compound & space group & system & method & remark & result & expt. \\
\hline
ZnSiSbAs & Cc & (22-3) surface & r²SCAN & may be polar & surface energy γ 0.7 J m⁻² & - \\
Li6VSe4Br3 & R3, no. 146 & elements: Br and Se & r²SCAN & - & lowest Br–Se antisite pair formation energy 1.66 eV & - \\
orthorhombic YFeO3 & Pnma, no. 62 & - & r2SCAN+U & - & bulk elastic modulus 194 GPa & - \\
ZnBeSe2 & I-42d, no. 122 & temperature: 300, mass of: Be, mass: 65.4 & Boltzmann equation in r2SCAN+rVV10, with Be's mass set to 65.4 & - & directionally averaged κL at room temperature from the r2SCAN phonon BTE with one element's mass altered 18.90 W m-1 K-1; lattice thermal conductivity along the most conductive direction at room temperature (BTE, r2SCAN, atomic mass of one element changed) 19.36 W m-1 K-1; lowest directional κL at room temperature (r2SCAN, phonon BTE, mass of one element altered) 17.96 W m-1 K-1; κL,max/κL,min at room temperature (r²SCAN, BTE, mass of one element modified) 1.08; isotopically pure average lattice thermal conductivity at room temperature (r2SCAN, BTE, one element's mass changed) 19.87 W m-1 K-1; mean phonon Γ/ω at room temperature (r2SCAN BTE, atomic mass of one species altered) 0.55 % & - \\
WRuOs (010) surface & Cmcm, no. 63 & - & r²SCAN & - & surface energy γ 2.9 J m⁻² & - \\
HfSnTe3 (101) surface & Fddd, no. 70 & - & r²SCAN & - & surface energy γ 0.2 J m⁻² & - \\
Sr2La2CdZnTl2 & P-4m2, no. 115 & spin-orbit: if heavy & Eliashberg theory (on r2SCAN's linear response, with PBEsol's spin-orbit correction) & - & Tc (iso. Eliashberg, r2SCAN, incl. any SOC correction) 0.0 K; r2SCAN superconducting critical temperature from the anisotropic Eliashberg equations with any spin–orbit coupling (SOC) correction applied 0.0 K; EPC constant λ (r2SCAN, SOC-corrected where applicable) 0.32; logarithmic moment ω_log of the Eliashberg spectral function at the r2SCAN level, after any spin-orbit correction 7.6 meV; γ (r2SCAN, with SOC correction if any) 9.63 mJ/(mol K²); product λ⟨ω²⟩ of EPC constant and mean square phonon frequency 25 meV² & - \\
RhIrWO6 & P321 & - & r2SCAN+U & - & calculated electronic band gap 1.4 eV & - \\
MgAuZn & P4/nmm & - & r²SCAN & - & ωp,mid/ωp,max (principal values) 1; solar-weighted absorptance of a planar surface 16 %; visible light transmission (VLT) at 10 nm film thickness 30 %; −Re(ε)/Im(ε) at a wavelength of 300 nm 1.00; R at 300 nm 58 %; reflectance difference between polarizations at 300 nm 4 points & - \\
anatase TiO2 & I41/amd & - & Meep, on r2SCAN with the gap of HSE06 & - & flat-lens zone efficiency at λ = 532 nm 51 % & - \\
Cs2Ag3 & P-3m1 & spin-orbit: if heavy & linear response in r2SCAN & - & EPC constant λ (r2SCAN, SOC-corrected where applicable) 0.54 & - \\
GeSi2O6 & C2 & gap: G0W0, wavelength: 589, thickness: 500 & r²SCAN & - & calculated Kane parameter Ep for the transition across the lowest direct bandgap 0.05 eV & - \\
Fe3Ge2O8 & Pnnm, no. 58 & temperature: 300 & r2SCAN+U & - & 4-phonon to total scattering rate ratio τ_4ph⁻¹/τ_tot⁻¹ for heat-carrying modes (phonon BTE, r2SCAN+U, 300 K) 9.1 %; thermal-conductivity-weighted median phonon mean free path Λ50 at room temperature (Boltzmann transport, r2SCAN with Hubbard U) 16.7 nm & - \\
V12Co2GaSi & Fm-3, no. 202 & - & r²SCAN & the magnetic order is undecided & net magnetic moment μ 0.0 μB/atom & - \\
Lu2TiS5 & C2/m, no. 12 & - & rev-vdW-DF2 & - & volume 23 Å³ per atom & - \\
laurite (RuS2) & - & temperature: 600, bands: hse06, doping: 21 & Boltzmann transport at a constant relaxation time (r2SCAN's bands fitted to HSE06's, with spin-orbit coupling) & - & maximum n-type power factor at 600 K (τ = 10 fs) 7.0 μW/(cm K²); n-type PF_max (best axis, 600 K, τ = 10 fs) 7.0 μW/(cm K²); n-type power factor anisotropy at 600 K (best-axis peak over worst-axis value at the same doping) 1.0; CRTA Seebeck coefficient α at a p-type doping level of 10²¹ cm⁻³ and 600 K 275 μV/K; m*_cond (p = 10²¹ cm⁻³, T = 600 K) 2.44 m₀; Fermi surface complexity factor at a hole concentration of 10²¹ cm⁻³ and 600 K 7.0 & - \\
YScB2N4 & R-3m & temperature: 300 & HSE06 & - & largest principal value of the lattice thermal conductivity tensor at room temperature (HSE06, phonon BTE) 27.00 W m-1 K-1; mean phonon thermal conductivity κph at room temperature for isotopically pure material (Boltzmann transport, HSE06) 22.69 W m-1 K-1; relative contribution of four-phonon processes to the scattering of heat-carrying modes at room temperature, from the Boltzmann transport equation with HSE06 7.9 %; MFP below which phonons contribute 50% of κ_lat at room temperature (HSE06, BTE) 74.3 nm; a-axis lattice thermal conductivity at room temperature (BTE, HSE06) 20.43 W m-1 K-1; HSE06-BTE κl ∥ b at room temperature 20.43 W m-1 K-1 & - \\
zincblende GeSi & - & - & r²SCAN & - & (∂Eg/∂T)_V at T ≈ 300 K (fixed cell, r²SCAN phonons) -0.264 meV/K & - \\
Y2Zn16In & R3m, no. 160 & - & r²SCAN & - & r2SCAN resistivity of a square wire of width 8 nm at room temperature, including any spin-orbit correction 33.9 uOhm cm; Drude relaxation time at room temperature (r2SCAN, with any spin-orbit correction) 15.9 fs; resistivity due to phonon scattering at 77 K, calculated with Ziman's formula 2.77 uOhm cm; plasma energy ħω_p calculated with r2SCAN, including any SOC shift 4.41 eV; r2SCAN phonon-limited temperature coefficient of resistivity α at room temperature with any correction for spin-orbit coupling 0.354 % per K; ratio of worst-direction to best-direction resistivity in r2SCAN, after any SOC correction 1.32 & - \\
Pd8Ge & I4/mmm, no. 139 & - & r²SCAN & - & volume 15 Å³ per atom & - \\
InNb3S6 & P6322, no. 182 & - & r²SCAN & - & rms electron velocity at the Fermi level 3.23 10⁵ m/s; plasma frequency ωp along a 2.03 eV; b-axis plasma frequency 2.03 eV; c-axis plasma frequency 2.10 eV & - \\
monoclinic HfO2 & P21/c & - & HSE06 & - & calculated direct gap Eg^dir 5.77 eV; calculated Eg^SOC 5.69 eV & smallest direct gap = 5.61 eV (monoclinic, powder, 300 K, diffuse reflectance), band gap = 5.7 eV (monoclinic) \\
Ti2SiTe2 & R-3m & spin-orbit: if heavy & the Boltzmann equation for a metal (on r2SCAN's electron-phonon coupling, with PBEsol's spin-orbit correction) & - & phonon-limited electrical resistivity at room temperature (r2SCAN, including any spin-orbit correction) 37.01 uOhm cm; phonon-limited electrical resistivity at room temperature in the lowest-resistivity direction 27.98 uOhm cm; ratio of the largest to the smallest principal resistivity 3.74; r2SCAN electron mean free path at room temperature, including any spin-orbit correction 7.5 nm; Drude relaxation time at room temperature (r2SCAN, with any spin-orbit correction) 12.5 fs; r2SCAN resistivity of a square wire of width 8 nm at room temperature, including any spin-orbit correction 44.1 uOhm cm & - \\
CaLu4Hf3N8 & R-3m, no. 166 & - & r²SCAN & - & net magnetic moment μ 0.0 μB/atom & - \\